DFT results

DFT-PBEsol gives YInCO (P63mc) a formation enthalpy of -1.17 eV per atom.
DFT-PBEsol gives RhHfLiGe (F-43m) a formation enthalpy of -0.76 eV per atom.
rVV10 predicts that SnAs2Te4 (R-3m) has an elastic stiffness constant C44 of 32.71 GPa and a polycrystalline Poisson's ratio ν (Hill average) of 0.248.
DFT-r2SCAN predicts that TiSe2 (Fd-3m) has an incompressibility of 47 GPa.
PET-OMAD-S (machine-learned potential) predicts that BaCuP (P-6m2) has an elastic stiffness constant C44 of 28.12 GPa, a polycrystalline Poisson's ratio ν (Hill average) of 0.262, a polycrystalline longitudinal sound velocity of 4.275 km/s, a transverse sound velocity vt of the polycrystalline aggregate of 2.429 km/s and a θD from the mean sound velocity of 284.9 K.
AM05 gives OsRbF6 (R-3) (cell parameters taken from KOsF6) a magnetic moment per atom of 0.38 μB per atom.
PET-MAD-S 1.6 (machine-learned potential) predicts that ZnIr2Ca2Si (P4mm) has a formation enthalpy of -0.64 eV per atom.
DFT-PBEsol predicts that Ba4ZnCd (Cmmm) has an atomic volume of 42.1 A^3/atom.
Experimentally, WSe2 (P63/mmc) has a smallest direct gap of 1.69 eV (as the energy of the A exciton, extrapolated to 0 K, by reflectance contrast spectroscopy, on a flake 20 nm thick). DFT-HSE06 gives 2H-WSe2 (biaxially strained by +4.5% in the (0001) plane) a calculated minimum direct band gap of 1.410 eV.
PET-MAD-S 1.6+D3(BJ) (machine-learned potential) gives half-Heusler RuTaSb a formation enthalpy of -0.46 eV per atom.
DFT-r2SCAN predicts that BaSrTa2O6 (P4/mmm) (+3.6% shear strain between [001] and [110]) has a mean nearest-neighbour distance of 2.185 angstrom, a shortest Ba–neighbor distance in the first coordination shell of 2.872 angstrom and a maximum distance from Ba to its first-shell neighbors of 2.943 angstrom.
PET-OMAD-S (machine-learned potential) predicts that HfSi2GeO8 (Cmm2) has an atomic volume of 9.3 A^3/atom.
DFT-HSE06 predicts that V2In (I4/mmm) (remark: without LO-TO splitting) has a top zone-centre optical mode of 328 cm⁻¹.
DFT-r2SCAN predicts that TaScN2O (Pmc2_1) has a volumetric mass density of 7.433 g/cc, a mean nearest-neighbour distance of 2.003 angstrom, a lattice parameter a of 3.813 angstrom, a lattice constant b of 5.565 angstrom, a unit-cell parameter c of 5.683 angstrom and an average Sc-site bond length (6 nearest neighbors) of 2.310 angstrom.
DFT-r2SCAN predicts that Si5C (P3m1) (at 2 GPa) has a lattice parameter a of 3.571 angstrom, a unit-cell parameter c of 8.942 angstrom, a volumetric mass density of 2.563 g/cc, a mean nearest-neighbour distance of 2.119 angstrom, a shortest C–neighbor distance in the first coordination shell of 1.908 angstrom and a maximum distance from C to its first-shell neighbors of 2.135 angstrom.
DFT-PBEsol gives CaInGe (P3m1) a formation enthalpy of -0.42 eV per atom.